DFT results

Q: What does PBEsol give for MgAg4Sn (F-43m, cubic)?
A: The bulk modulus B is 89 GPa.

Task: estimate the DD-r2SCANH+SOC result for Cd4MgBeSe5Te (Cm, monoclinic).
Answer: calculated Eg^dir 2.124 eV

Task: estimate the MACE-MPA-0+D3(BJ) (machine-learned potential) result for Zn3In3As2PTe3 (Cm, monoclinic).
Answer: isotropic aggregate VS 2.000 km s⁻¹ and Debye temperature from elastic wave velocities 220.1 K

Task: estimate the SevenNet-l3i5 (machine-learned potential) result for CuAl2-type Ta2Ni (I4/mcm, tetragonal) (+1% biaxial strain parallel to (100)).
Answer: volume 15.8 Å^3/atom
Experiment gives unstrained Ta2Ni (I4/mcm) a volume of 15.55 Å³/atom (diffraction).

Task: estimate the r²SCAN result for YScCu2Ga2 (P-3m1) (at 3 GPa).
Answer: unit-cell edge length a 4.225 angstrom, c lattice constant 6.695 angstrom, ρ 6.425 g/cm^3 and avg. NN distance rNN 2.610 angstrom

Task: estimate the PBEsol result for Pb3Ge2S2Se3 (R3m, rhombohedral) (remark: without LO-TO splitting).
Answer: highest phonon wavenumber at q = 0 (without LO–TO splitting) 231 1/cm

Q: What does MS-B86bl give for Nb3Mo4Cu (I4/mmm, tetragonal) (remark: doubtful: it includes the strain energy of another functional's geometry)?
A: The heat of formation is 0.13 eV per atom.

Q: What does DD-RSH-CAM give for Ba2SrBi2 (P-3m1)?
A: The calculated bandgap is 0.57 eV.

Q: What does r²SCAN give for CdSb2PbO6 (R3, rhombohedral)?
A: The calculated bandgap is 1.59 eV.

Task: estimate the r²SCAN result for AlPS4 (aluminum thiophosphate) (I-4, tetragonal) (+0.5% biaxial strain parallel to (001)).
Answer: wavenumber of the lowest-lying optical phonon at the Brillouin zone centre (negative if imaginary) 110.0 1/cm, direction-averaged lattice contribution to the thermal conductivity at 300 K 8.987 W/m·K, κ_lat ⊥ c at 300 K 8.435 W/m·K, lattice thermal conductivity κL along c at 300 K 10.09 W/m·K and isotopically pure lattice thermal conductivity κ_pure at 300 K, averaged over x, y and z 9.069 W/m·K

Task: estimate the HISS result for Ba3Mg3Sb2AsH3 (R3, rhombohedral).
Answer: volume 24.5 Å^3/atom

Q: What does PBEsol+D3 give for Cd2Zn4S3Te3 (P3m1, trigonal)?
A: The calculated bandgap is 0.00 eV.